* SnCdO₂ (space group P4mm), same cell size and shape as SnZnO₂: optB88-vdW theoretical minimum direct band gap 1.073 eV
* PbSiC₂ (space group P3m1): HSE06@PBE theoretical energy gap 0.9 eV
* ordered In₀.₈Al₀.₂P (space group I-4): HSE06 hybrid DFT theoretical energy gap 1.7 eV; vs measured: In0.8Al0.2P (P63mc): band gap 1.8 eV (nanostructure, 300 K, broad cathodoluminescence peak assigned to the shell)
* ordered Mg₀.₇₅Hg₀.₂₅S₀.₂₅Te₀.₇₅ (space group Pmm2): PET-OMat-S (machine-learned potential) incompressibility 36 GPa